When the chalcopyrite Ga₂PAs (110) surface [I4̄2d] (17.7 Å film) is calculated with DFT-PBEsol, the mean distance to the nearest neighbour is 2.370 Å, the distance between the film's outermost nuclei is 16.21 Å and the shortest distance between two atoms is 2.318 Å.

When the neutral F interstitial in wurtzite CdSe (36-atom cell, Cd-rich) is calculated with PBE+D3(BJ) (remark: doubtful: it includes the strain energy of another functional's geometry), the formation energy is -1.54 eV.

We ran PBE+D3(BJ) on trigonal PbSiC₂ [P3m1] (remark: doubtful: it includes the strain energy of another functional's geometry) and found that its formation energy is 0.88 eV per atom.

When a C substitutional on N (site 2 of 2) in hexagonal BN [P6̄m2] (1 in 18) is calculated with DFT (LDA), the calculated widest gap near the Fermi level is 2.916 eV and the calculated gap between filled and empty levels is 0.169 eV. Experimentally, undoped BN (P-6m2) has an optical gap of 6.04 eV (deep-UV cryogenic micro-photoluminescence of the exciton).

We ran MACE-MPA-0 (machine-learned potential) on a neutral Zn monovacancy (next to 3 S and 1 Se) in rhombohedral Zn₂SSe [R3m] (28-atom cell, from the pure elements) and found that its formation energy is 2.90 eV.

When an atomically thin sheet of Hf₄SeS₃Te₄ is calculated with DFT-PBEsol (remark: doubtful), the work function is 4.69 eV.

When an atomically thin sheet of 2H-NbS₂ (4 layers) is calculated with rVV10, the work function is 6.24 eV.

When C15 ZrZn2 [Fd-3m] is calculated with PET-OMat-S (machine-learned potential), the volume is 17.0 Å³ per atom. Measurements on it find a volume of 16.86 Å³/atom (diffraction).

When the tetragonal AuZr₂ (101) surface [I4/mmm] (6.3 Å film) is calculated with DFT-PBEsol, the mean distance to the nearest neighbour is 2.945 Å, the distance between the film's outermost nuclei is 4.736 Å and the shortest distance between two atoms is 2.936 Å.

When As substituting for N (site 4 of 4) in In3Al2GaN6 [Cm] (1 in 24) is calculated with DFT-PBEsol, the lattice constant a is 5.795 Å, the lattice constant b is 10.03 Å, the lattice constant c is 5.873 Å, the mean distance from the doped site to its 4 nearest neighbours is 2.379 Å and the change in volume per atom is 2.981 %.

We ran DFT-r2SCAN on a neutral Ti monovacancy in C54 TiSi₂ [Fddd] (36-atom cell, Si-rich) (remark: doubtful: it includes the strain energy of another functional's geometry) and found that its formation energy is 2.53 eV.

We ran DFT-PBEsol on the tetragonal CdFeNa₂As₂ (001) surface [P4̄m2] (21.6 Å film) and found that its mean distance to the nearest neighbour is 2.773 Å, its distance between the film's outermost nuclei is 19.44 Å and its shortest distance between two atoms is 2.626 Å.

We ran DFT (LDA) on the (110) surface of MnCoNi2 [Pmmm] (7.9 Å film) (remark: not the ground state) and found that its work function is 5.37 eV.

When the monoclinic NiRuGe₂ (001) surface [P2₁/m] (12.6 Å film) is calculated with PET-OMat-S (machine-learned potential), the surface energy is 1.44 J/m².

When the (100) surface of InGa2As3 [Imm2] (4.1 Å film) is calculated with HSEsol, the calculated band gap is 2.18 eV.

When the orthorhombic GaInN₂ (010) surface [Pmc2₁] (17.7 Å film) is calculated with HSE06@PBE, the calculated smallest direct gap is 1.293 eV. When In0.5Ga0.5N (alloy, wurtzite, P63mc) is measured, the band gap is 1.75 eV (film, 295 K, optical absorption).